First-principles data

- Bi4As2S3 [P-3m1]: r2SCAN+rVV10 bulk modulus 44 GPa
- ordered Ga₀.₅Al₀.₅P [#115], temperature: 300, mass of: Al, mass: 69.7: Boltzmann equation in r2SCAN, with Al's mass set to 69.7 share of the lattice thermal conductivity that is tunnelling between modes at 300 K by the Boltzmann equation in r2SCAN, with one element's mass changed 0.04 %, share of the heat-carrying phonons' scattering that is by four-phonon collisions at 300 K by the Boltzmann equation in r2SCAN, with one element's mass changed 15.5 %, free path beyond which half of the heat is carried at 300 K by the Boltzmann equation in r2SCAN, with one element's mass changed 870.4 nm, lattice thermal conductivity along a at 300 K by the Boltzmann equation in r2SCAN, with one element's mass changed 104.99 W/(m K), lattice thermal conductivity along b at 300 K by the Boltzmann equation in r2SCAN, with one element's mass changed 104.99 W/(m K), lattice thermal conductivity along c at 300 K by the Boltzmann equation in r2SCAN, with one element's mass changed 104.73 W/(m K)
- La2Ti2O7 [Cmc21]: r2SCAN+rVV10 density 5.85 g/cm³, energy above competing phases 6 meV/atom, cohesive energy 7.17 eV/atom; vs expt.: La2Ti2O7 (P21): density = 5.6 g/cm³
- Y₄Pd₃Al₁₆ [#123]: r²SCAN ratio of the second-greatest to the greatest of the three principal plasma energies 1, share of sunlight that a flat surface absorbs 42 %, transmittance of daylight through a film 10 nm thick 16 %, plasmonic quality −ε1/ε2 at 633 nm 0.00, reflectance at 633 nm 57 %, contrast of the reflectance between polarisations at 633 nm 2 points
- Mg₂ZnAs₂ [#156]: HSE06 computed least direct gap 1.46 eV
- GaAlAsP [#160]: r²SCAN formation energy -0.56 eV/atom
- Nb2Ni3Se8 [Pbam]: HSE06 computed least direct gap 0.85 eV
- orthorhombic antiperovskite Ba₃SiO(001) surface: r²SCAN surface energy 0.51 J/m2
- cubic In₂O₃: r²SCAN volume 13.1 Å³/atom; vs expt.: volume = 12.94 Å³/atom (diffraction)
- Gd3CuO6 [P-1], temperature: 300: Boltzmann equation in r2SCAN+U (remark: without scattering by spins) mean lattice thermal conductivity in r2SCAN+U at 300 K 3.77 W/(m K), lattice thermal conductivity in its worst direction at 300 K by the Boltzmann equation in r2SCAN+U 3.13 W/(m K), ratio of the best direction's lattice thermal conductivity to the worst's at 300 K by the Boltzmann equation in r2SCAN+U 1.32
- Sb₄TeSe₂ [#166], gap: HSE06: Meep, on r2SCAN+D4 mask's difference in best focus between two pitches 13.8 nm, contrast of the mask's dense lines 93.9 %
- Na₃BaGe₃ [#12]: r²SCAN formation energy -0.34 eV/atom
- arsenopyrite-type FeAsTe: AMSET without the carriers' screening of phonons (r2SCAN's bands fitted to HSE06's, with spin-orbit coupling) mobility of electrons at 300 K by AMSET 46 cm²/(V s), peak power factor with electrons at 300 K by AMSET 56.0 μW/(cm K²), Seebeck coefficient with 10¹⁹ electrons per cm³ at 300 K by AMSET -468 μV/K, peak figure of merit with electrons at 300 K for an assumed lattice 0.83, mobility of electrons at 300 K by AMSET along the second-best axis 52 cm²/(V s), rate at which polar phonons scatter electrons in the pure crystal at 300 K 22.1 per ps
- La₃Si₂O [#15]: HSE06 computed band gap 0.00 eV
- SrPd₄As₂(150) surface [#65]: r²SCAN work function 4.09 eV
- BiInO₄ [#14]: r²SCAN lattice thermal conductivity in its best direction at 300 K by the Boltzmann equation in r2SCAN 16.88 W/(m K)
- InSbSe [Pnma]: r²SCAN density 5.68 g/cm³, energy above competing phases -18 meV/atom, cohesive energy 2.96 eV/atom
- La₄Zn₃Bi₈(101) surface [#121]: r²SCAN work function 3.74 eV
- Fe₆Ti₄O₁₅ [#2]: r2SCAN+U density 4.85 g/cm³, energy above competing phases 13 meV/atom
- V5Si3N [P63/mcm]: r2SCAN, from the Fermi surface mean plasma frequency 2.82 eV
- NiMnF6 [R-3]: r2SCAN+U free path beyond which half of the heat is carried at 300 K by the Boltzmann equation in r2SCAN+U 30.3 nm, share of the heat-carrying phonons' scattering that is by four-phonon collisions at 300 K by the Boltzmann equation in r2SCAN+U 8.4 %
- CsMoO2F3 [Imma], (011) surface: r²SCAN ionization energy 6.90 eV
- BaGe₂O₅ [#64]: strained cells' stresses (r2SCAN+rVV10) longitudinal modulus, as AMSET was given it 212 GPa
- YAlTeO6 [P-31c]: Boltzmann equation in r2SCAN share of the lattice thermal conductivity that is tunnelling between modes at 300 K by the Boltzmann equation in r2SCAN 2.76 %, ratio of the best direction's lattice thermal conductivity to the worst's at 300 K by the Boltzmann equation in r2SCAN 1.28, lattice thermal conductivity in its worst direction at 300 K by the Boltzmann equation in r2SCAN 9.87 W/(m K), mean width of the phonons, as a share of their frequency, at 300 K by the Boltzmann equation in r2SCAN 0.90 %, mean lattice thermal conductivity in r2SCAN at 300 K 11.68 W/(m K)
- orthorhombic CrVO₄, element: Cr: harmonic phonons (r2SCAN, with PBEsol+U's Born charges) lowest optical phonon at Γ (negative if imaginary) by r2SCAN 169 cm⁻¹, highest phonon at Γ without the LO shift by r2SCAN 938 cm⁻¹, lowest phonon among the waves that double the cell (negative if imaginary) by r2SCAN 96 cm⁻¹, most imaginary phonon (negative, or 0 if there is none) by r2SCAN 0 cm⁻¹, top of the phonon spectrum by r2SCAN 994 cm⁻¹, mean phonon frequency by r2SCAN 430 cm⁻¹; vs expt.: highest zone-centre phonon = 930 cm⁻¹ (powder, Raman spectroscopy)
- Na₂SO₃ [#147]: HSE06 computed band gap 6.46 eV
- Ba₂Cu₂S₃ [#12]: r2SCAN with the gap of HSE06, with independent particles highest principal refractive index at 1310 nm 2.49
- Ba2MnTe3 [Pnma], (100) surface: r²SCAN surface energy 0.45 J/m2
- La₂Be₂O₅ [#15]: HSE06 computed least direct gap 5.70 eV
- NdBiO₃ [#161]: HSE06 density 7.55 g/cm³, energy above competing phases 93 meV/atom
- La₂SnTe [#141]: r²SCAN volume 35.3 Å³/atom
- Ti2V2C3 [C2/m], (31-1) surface: r²SCAN surface energy 2.13 J/m2